When K<sub>2</sub>In<sub>2</sub>IBr<sub>5</sub> (space group P1) is calculated with r2SCAN, the bulk modulus B is 15 GPa. We ran SevenNet-0 (machine-learned potential) on Sr3Al2O6 (space group I4/mmm) and found that its bulk modulus B is 117 GPa. When BeCdSe2 (space group I-42d) is calculated with PBEsol, the bulk modulus B is 64 GPa. When Sc2Rh4Zn2B (space group I4/mmm) is calculated with PBEsol, the bulk modulus B is 172 GPa. We ran MACE-MPA-0 (machine-learned potential) on Cu<sub>2</sub>CaGeS<sub>2</sub>Se<sub>2</sub> (space group C2) and found that its bulk modulus B is 47 GPa. When K2NiF4-type K<sub>2</sub>MnF<sub>4</sub> is calculated with r2SCAN, the bulk modulus B is 50 GPa. We ran r2SCAN on Ba<sub>2</sub>PBr (space group R-3m) and found that its bulk modulus B is 29 GPa. We ran HSE06 on Na<sub>2</sub>ThSb<sub>2</sub> (space group P-3m1) and found that its bulk modulus B is 38 GPa. We ran PET-OMat-S+D3(BJ) (machine-learned potential) on Au<sub>2</sub>SiSe<sub>3</sub> (space group Cc) and found that its bulk modulus B is 36 GPa. We ran vdW-DF3-opt2 on CsPb<sub>2</sub>F<sub>5</sub> (space group I4/mmm) and found that its bulk modulus B is 32 GPa. When TaMoW<sub>6</sub> (space group Cmmm) is calculated with HSE06, the bulk modulus B is 309 GPa. When Sc<sub>4</sub>Ag<sub>2</sub>ZnAl (space group R-3m) is calculated with r2SCAN, the bulk modulus B is 85 GPa. When MnNi6Ga (space group P4/mmm) is calculated with SevenNet-0 (machine-learned potential), the bulk modulus B is 149 GPa. We ran r2SCAN on Sc3Au2Zn2In2 (space group Cm) and found that its bulk modulus B is 94 GPa. When K<sub>2</sub>InH<sub>5</sub> (space group P4/mmm) is calculated with r2SCAN, the bulk modulus B is 18 GPa. We ran PBEsol on ZnSiO<sub>3</sub> ilmenite and found that its bulk modulus B is 206 GPa. As measured, it has a bulk modulus of 216 GPa (powder, static compression to 12 GPa). When Ru<sub>2</sub>NiSn (space group P4/mmm) is calculated with r2SCAN, the bulk modulus B is 229 GPa. When Sc<sub>3</sub>Ir<sub>2</sub>Hg<sub>3</sub> (space group P-62m) is calculated with PBEsol, the bulk modulus B is 116 GPa. We ran MACE-MPA-0 (machine-learned potential) on IrGa<sub>2</sub>Al<sub>6</sub> (space group P-62m) and found that its bulk modulus B is 95 GPa. When Ti<sub>2</sub>WAl<sub>3</sub> (space group Cmmm) is calculated with PET-OMat-S (machine-learned potential), the bulk modulus B is 133 GPa. When Li<sub>2</sub>HfF<sub>6</sub> (space group P-31m) is calculated with PBEsol, the bulk modulus B is 60 GPa. We ran PET-OMat-S (machine-learned potential) on MgIrSn<sub>2</sub> (space group Cmcm) and found that its bulk modulus B is 92 GPa. When RbLiHfF<sub>6</sub> (space group P312) is calculated with PBEsol, the bulk modulus B is 26 GPa. When Mg3P2O8 (space group Cmce) is calculated with PET-OMat-S (machine-learned potential), the bulk modulus B is 124 GPa. In the lab, Mg3P2O8 (chopinite (Mg-sarcopside), Mg3P2O8-II, P21/c) shows a bulk modulus of 81.6 GPa (powder, 300 K, synchrotron energy-dispersive XRD). When Mg<sub>3</sub>HfAu<sub>4</sub> (space group P4/mmm) is calculated with r2SCAN, the bulk modulus B is 98 GPa. When InAlB<sub>2</sub>P<sub>4</sub> (space group I-42m) is calculated with r2SCAN, the bulk modulus B is 109 GPa. We ran HSE06 on NbPt<sub>2</sub> (space group Immm) and found that its bulk modulus B is 272 GPa. We ran EAM (force field) on TiTa<sub>4</sub>W<sub>5</sub> (space group P4/mmm) and found that its bulk modulus B is 233 GPa. When Ba3Ta2CrO9 (space group P-3m1) is calculated with PBEsol, the bulk modulus B is 177 GPa. When Ag<sub>2</sub>LiSbTe<sub>4</sub> (space group I-42m) is calculated with r2SCAN, the bulk modulus B is 31 GPa. When RuCu3Al3 (space group R3m) is calculated with PET-OMat-S (machine-learned potential), the bulk modulus B is 123 GPa. When ZrCoGe<sub>2</sub> (space group P4/nmm) is calculated with SevenNet-0 (machine-learned potential), the bulk modulus B is 100 GPa.